Computed values

With DFT-r2SCAN, we obtain for HfTa2WSi2 in Fmm2 a volume of 16.1 Å³/atom.
With DFT-r2SCAN, we obtain for wurtzite cadmium(II) selenide in P6_3mc a volume of 28.9 Å³/atom. Experiment gives CdSe (P63mc) a volume of 28.05 Å³/atom (diffraction).
With mBEEF, we obtain for Ca2TeF2 in Fmmm a volume of 20.2 Å³/atom.
Calculations on In3Al2As3Sb2 in Imm2 with PET-MAD-S 1.6+D3(BJ) (machine-learned potential) yield a volume of 28.2 Å³/atom.
With DFT-PBEsol, we obtain for GaAs in P42/mnm a volume of 23.9 Å³/atom. In experiments on GaAs (F-43m), the volume is 22.59 Å³/atom (diffraction).
With DFT-PBEsol, we obtain for SrAu2AgZn2 in P-3m1 a volume of 20.0 Å³/atom.
Calculations on GaSiO3 in P-31m with MACE-MPA-0+D3(BJ) (machine-learned potential) yield a volume of 11.6 Å³/atom.
Calculations on Ti2Ni2Zn3 in R-3m with DFT-r2SCAN yield a volume of 13.8 Å³/atom.
With optB88-vdW, we obtain for Y3Au5 in P-62m a volume of 22.2 Å³/atom.
Calculations on Heusler Co2FeSi with MACE-MPA-0 (machine-learned potential) yield a volume of 11.1 Å³/atom.
Calculations on Ca2PbBr6 in P-31m with DFT-PBEsol yield a volume of 33.0 Å³/atom.
With DFT-PBEsol, we obtain for NbW3Co3NiGe4 in Pm a volume of 13.3 Å³/atom.
With DFT-PBEsol, we obtain for Gd2Tl in P6_3/mmc a volume of 27.7 Å³/atom. When it is measured, the volume is 28.34 Å³/atom (diffraction).
Calculations on Mg3LaY2Ag3 in Amm2 with DFT-PBEsol yield a volume of 23.5 Å³/atom.
Calculations on InP (indium monophosphide) with DFT-PBEsol yield a volume of 25.4 Å³/atom. Measurements on it find a volume of 25.27 Å³/atom (diffraction).
Calculations on RbLiPdF6 in P312 with WC yield a volume of 16.3 Å³/atom.
Calculations on WMo in Fd-3m with EAM (force field) yield a volume of 15.9 Å³/atom.
Calculations on In4AlAs2Sb3 in Imm2 with DFT-PBEsol yield a volume of 30.8 Å³/atom.
Calculations on Na2ScSbS4 in P2/m with DFT-PBEsol yield a volume of 21.1 Å³/atom.
Calculations on MnCu2Ge in Cmcm with DFT-HSE06 yield a volume of 13.9 Å³/atom.
With DFT-r2SCAN, we obtain for Y5BiSc2O12 in P1 a volume of 14.4 Å³/atom.
With DFT-PBEsol, we obtain for MnTiO3 (manganese metatitanate) in Pnma (remark: not the ground state) a volume of 10.1 Å³/atom. When MnTiO3 (R-3) is measured, the volume is 10.89 Å³/atom (diffraction).
Calculations on FePt3Cu4 in P-1 with EAM (force field) yield a volume of 12.4 Å³/atom.
Calculations on SrMgPd2Ga in I-4m2 with PET-OMat-S (machine-learned potential) yield a volume of 21.5 Å³/atom.